Calculated properties

With SevenNet-l3i5 (machine-learned potential), we obtain for tetragonal Ba₄SbTe₂I (I4/mmm) a bulk elastic modulus of 24 GPa.
With DFT-PBEsol, we obtain for orthorhombic MoS₃ (Imma) (+2% (001) biaxial strain) (remark: without LO-TO splitting) a highest Γ-point phonon frequency of 457 cm-1.
Calculations on HfCoP (P-6m2) with HISS+SOC yield a calculated electronic band gap of 0.00 eV.
Calculations on orthorhombic CsLiTe (Pnma) with DFT-r2SCAN yield a me* of 0.32 m₀.
Calculations on BaSrF2 (R-3m) (+1.5% biaxial strain in the (0001) plane) with r²SCAN+SOC yield an atomic volume of 28.9 Å³/atom.
Calculations on TaFeNiAl (F-43m) with DFT-HSE06 yield a calculated electronic band gap of 0.00 eV.
Calculations on orthorhombic MgLaNO (Pmc2₁) with DFT-PBEsol (remark: doubtful) yield a harmonic average of the effective mass of holes over crystal directions of 1.133 m₀.
With DFT-r2SCAN, we obtain for Al3P2As (I-4m2) (remark: without LO-TO splitting) a highest Γ-point phonon frequency of 449 cm-1.
Calculations on trigonal ScSnTe₃ (P-31m) with r²SCAN+D3(BJ) yield an atomic volume of 33.4 Å³/atom.
With DFT-HSE06, we obtain for hexagonal Sc₃Pd₂Ga₃Si (P-62m) a bulk elastic modulus of 109 GPa.
With DFT-r2SCAN, we obtain for Ti8PbGe3 (Imm2) a longest Ge bond length in the first coordination shell of 2.995 angstrom.
With DFT-HSE06, we obtain for orthorhombic BaZnO₂ (Cmcm) (fixed SrZnO₂ cell) a calculated electronic band gap of 4.49 eV.
With GW (G₀W₀@HSE06), we obtain for chalcopyrite MgSiN₂ (external pressure of 5 GPa) a calculated electronic band gap of 5.31 eV. Experiment gives MgSiN2 (Pna21) at ambient pressure a band gap of 5.6 eV (X-ray emission and absorption).
Calculations on Sn2F3Br (Cmcm) (on the lattice of Sn2F3I) with DFT-HSE06 yield a calculated electronic band gap of 3.64 eV.
With DFT-PBEsol, we obtain for Ba2TiTaO6 (Fm-3m) an atomic volume of 13.0 Å³/atom.
With WC, we obtain for CsCl-type CsBr (Pm-3m) a calculated minimum vertical band gap of 4.256 eV. Experiment gives it a band gap of 7.3 eV.